Task: estimate the HSE result for NH4Cu2F5 (Cc).
Answer: net magnetization 0.0 μB/atom

Q: What does r²SCAN+U give for rhombohedral FeBiO3 (No. 148)?
A: The atomic volume is 16 A^3/atom.
Measurements on FeBiO3 (R3c) find a volume of 12.48 Å³/atom (diffraction).

Q: What does r²SCAN+U give for monoclinic Mo2AlLi3O6 (No. 12)?
A: The mass density is 4.87 g cm⁻³ and the ΔE vs. competing phases is 10 meV per atom.

Q: What does r²SCAN give for orthorhombic Pd4NiKAs3 (No. 63)?
A: The enthalpy of formation is -0.4 eV per atom.

Q: What does r²SCAN give for hexagonal MoVP2 (No. 194)?
A: The mass density is 6.27 g cm⁻³, the ΔE vs. competing phases is -2 meV per atom, the atomisation energy per atom is 5.08 eV per atom and the DOS at EF is 0.56 per eV per atom.

Task: estimate the r²SCAN+U result for triclinic VBe2F6 (No. 2).
Answer: enthalpy of formation -3.3 eV per atom

Q: What does r²SCAN give for cubic MgLi2Si (No. 216)?
A: The net magnetization is 0.0 μB/atom.

Task: estimate the r²SCAN result for TiTc2O6 (P21/c).
Answer: highest magnetic moment on any atom 1.57 μB, magnetic polarization J 0.00 T and E(lowest non-FM order) − E(FM) -176 meV per magnetic atom

Q: What does r²SCAN give for Tl2La2Ti3O10 (C2/m)?
A: The mass density is 6.96 g cm⁻³, the ΔE vs. competing phases is 10 meV per atom and the atomisation energy per atom is 6.28 eV per atom.

Q: What does GGA-PBE give for monoclinic CuIrBa2Ge2 (No. 4)?
A: The net magnetization is 0.0 μB/atom.

Q: What does r²SCAN+rVV10 give for orthorhombic PtNaCsS2 (No. 36)?
A: The enthalpy of formation is -1.0 eV per atom.

Q: What does r²SCAN give for WMoF6 (P2/c)?
A: The mass density is 5.77 g cm⁻³, the ΔE vs. competing phases is 162 meV per atom and the atomisation energy per atom is 4.76 eV per atom.

Q: What does r²SCAN give for rhombohedral Fe2N5H9 (No. 155)?
A: The atomic volume is 9 A^3/atom.

Task: estimate the HSE result for orthorhombic ThCuKS3 (No. 63).
Answer: theoretical minimum direct band gap 3.02 eV
In the lab, ThCuKS3 (Cmcm) shows an optical gap of 2.95 eV (at an unstated temperature, by optical spectroscopy).

Task: estimate the r²SCAN result for hexagonal Li2O2 (No. 194).
Answer: G 57.4 GPa and Young's modulus 139 GPa

Task: estimate the r²SCAN+U result for triclinic Fe3Li2Te2O12 (No. 1).
Answer: atomic volume 11 A^3/atom

Task: estimate the PBEsol+DMFT at 600 K with a fixed double counting result for tetragonal Ni4HfAs2 (No. 136).
Answer: spectral weight on magnetic ions normalised to the total at the poorer edge of the DMFT energy gap, assigned 0 if there is no gap or a broad band sets it 0.0 %

Task: estimate the r²SCAN result for trigonal Be4Sc3Ge2 (No. 164).
Answer: G 79 GPa and Young's modulus 186 GPa

Task: estimate the GGA-PBE result for orthorhombic CrO3 (No. 40).
Answer: net magnetization 0.0 μB/atom

Task: estimate the GGA-PBE result for cubic Al4Pd3Ni (No. 229).
Answer: K0 156 GPa

Task: estimate the HSEsol result for orthorhombic PdNa2S2 (No. 71).
Answer: atomic volume 19 A^3/atom

Task: estimate the r²SCAN result for orthorhombic Ca3Ge (No. 62).
Answer: enthalpy of formation -0.5 eV per atom

Task: estimate the r²SCAN+U result for orthorhombic Mn2PbOF4 (No. 44).
Answer: net magnetization 0.0 μB/atom

Task: estimate the HSE result for monoclinic Ba2P2Se6 (No. 14).
Answer: theoretical minimum direct band gap 3.23 eV